Simulation summary

[DFT (r2SCAN)] CmTa4C5 [R-3m]: largest local moment = 6.33 μB, magnetisation μ0M = 0.65 T, unsigned degree of spin polarisation at EF = 7 %, magnetic energy difference ΔE = E_other − EFM (lowest-energy other order) = 16 meV per magnetic atom
[r²SCAN+U] FeMoF6 [P2/c]: largest local moment = 4.07 μB, magnetisation μ0M = 0.00 T, magnetic energy difference ΔE = E_other − EFM (lowest-energy other order) = -81 meV per magnetic atom
[DFT (r2SCAN)] Mn3Cu3SbAs2 [P-62m] (remark: the magnetic order is undecided): largest local moment = 4.24 μB, magnetisation μ0M = 0.39 T, unsigned degree of spin polarisation at EF = 26 %, magnetic energy difference ΔE = E_other − EFM (lowest-energy other order) = -186.4 meV per magnetic atom
[r²SCAN+U] BaVO3 [P4mm]: largest local moment = 0.72 μB, magnetisation μ0M = 0.00 T, magnetic energy difference ΔE = E_other − EFM (lowest-energy other order) = -48 meV per magnetic atom
[hybrid DFT (HSE06)] Dy2CoTcO6 [P21/c] (remark: 4f moments left out): largest local moment = 2.59 μB, magnetisation μ0M = 0.60 T
[r²SCAN+U] Sr2Co2O5 [C2]: largest local moment = 2.71 μB, magnetisation μ0M = 0.00 T, magnetic energy difference ΔE = E_other − EFM (lowest-energy other order) = -38 meV per magnetic atom; vs experiment: SrCoO2.5 (Ima2): ordered moment = 3.12 μB (for Co, give or take 0.13, the larger of two, on the octahedral site, at 10 K, by neutron diffraction, on a powder)
[DFT (r2SCAN)] Cr3O4(OH)2 [C2/m]: largest local moment = 2.21 μB, magnetisation μ0M = 1.00 T, unsigned degree of spin polarisation at EF = 100 %, magnetic energy difference ΔE = E_other − EFM (lowest-energy other order) = 5 meV per magnetic atom
[r²SCAN+U] FeGeO3 [P1]: largest local moment = 3.42 μB, magnetisation μ0M = 0.00 T, magnetic energy difference ΔE = E_other − EFM (lowest-energy other order) = -5 meV per magnetic atom
[DFT (r2SCAN)] ScWF6 [P4/m]: largest local moment = 1.40 μB, magnetisation μ0M = 0.00 T, magnetic energy difference ΔE = E_other − EFM (lowest-energy other order) = -95 meV per magnetic atom
[DFT (r2SCAN)] Ta2Co2In [P4/mbm]: largest local moment = 1.02 μB, magnetisation μ0M = 0.00 T, unsigned degree of spin polarisation at EF = 0.0 %, magnetic energy difference ΔE = E_other − EFM (lowest-energy other order) = -56 meV per magnetic atom
[r²SCAN+rVV10] Mn2ScSbO6 [R3]: largest local moment = 4.10 μB, magnetisation μ0M = 0.00 T, magnetic energy difference ΔE = E_other − EFM (lowest-energy other order) = -32 meV per magnetic atom; vs experiment: ordered moment = 4.62 μB (for Mn, 4 K, neutron powder diffraction)
[r²SCAN+U] NaMnF3 [Fddd]: largest local moment = 4.27 μB, magnetisation μ0M = 0.79 T, magnetic energy difference ΔE = E_other − EFM (lowest-energy other order) = 2 meV per magnetic atom
[DFT (r2SCAN)] V3B [Pm-3n]: largest local moment = 0.30 μB, magnetisation μ0M = 0.34 T, unsigned degree of spin polarisation at EF = 4 %, magnetic energy difference ΔE = E_other − EFM (lowest-energy other order) = 7 meV per magnetic atom
[DFT (r2SCAN)] CaUF5 [P212121] (remark: the magnetic order is undecided): largest local moment = 2.53 μB, magnetisation μ0M = 0.35 T
[r²SCAN+U] elpasolite Cs2KCoF6 (remark: the magnetic order is undecided): largest local moment = 3.16 μB, magnetisation μ0M = 0.26 T, magnetic energy difference ΔE = E_other − EFM (lowest-energy other order) = 0.0 meV per magnetic atom
[r²SCAN+U] VMoO5 [P4/n]: largest local moment = 0.37 μB, magnetisation μ0M = 0.00 T, magnetic energy difference ΔE = E_other − EFM (lowest-energy other order) = -29 meV per magnetic atom; vs experiment: ordered moment = 0.41 μB (for V, 2 K, neutron powder diffraction)
[DFT (r2SCAN)] Fe2IrTcO8 [C2]: largest local moment = 3.60 μB, magnetisation μ0M = 0.77 T, unsigned degree of spin polarisation at EF = 18 %, magnetic energy difference ΔE = E_other − EFM (lowest-energy other order) = 6 meV per magnetic atom
[DFT (r2SCAN)] Y2MnCo3 [P6/mmm]: largest local moment = 2.77 μB, magnetisation μ0M = 0.00 T, unsigned degree of spin polarisation at EF = 0.0 %, magnetic energy difference ΔE = E_other − EFM (lowest-energy other order) = -22 meV per magnetic atom
[DFT (r2SCAN)] CsCr2NS2 [Pmm2]: largest local moment = 2.32 μB, magnetisation μ0M = 0.00 T, magnetic energy difference ΔE = E_other − EFM (lowest-energy other order) = -95 meV per magnetic atom
[DFT (r2SCAN)] Ni5Sb [C2/m] (remark: the magnetic order is undecided): largest local moment = 0.43 μB, magnetisation μ0M = 0.00 T, unsigned degree of spin polarisation at EF = 0.0 %, magnetic energy difference ΔE = E_other − EFM (lowest-energy other order) = -3 meV per magnetic atom
[DFT (r2SCAN)] Ca2EuSbO6 [R3] (remark: the magnetic order is undecided): largest local moment = 5.91 μB, magnetisation μ0M = 0.51 T, magnetic energy difference ΔE = E_other − EFM (lowest-energy other order) = 1 meV per magnetic atom
[r²SCAN+U] Be2CrO3 [P42/mmc]: largest local moment = 2.79 μB, magnetisation μ0M = 0.00 T, magnetic energy difference ΔE = E_other − EFM (lowest-energy other order) = -457 meV per magnetic atom
[DFT (r2SCAN)] Mn4Co2NiPd [P4/mmm]: largest local moment = 3.55 μB, magnetisation μ0M = 2.09 T, unsigned degree of spin polarisation at EF = 43 %, magnetic energy difference ΔE = E_other − EFM (lowest-energy other order) = 40 meV per magnetic atom
[r²SCAN+U] KFe2InO5 [C2/c]: largest local moment = 3.70 μB, magnetisation μ0M = 0.00 T, magnetic energy difference ΔE = E_other − EFM (lowest-energy other order) = -206 meV per magnetic atom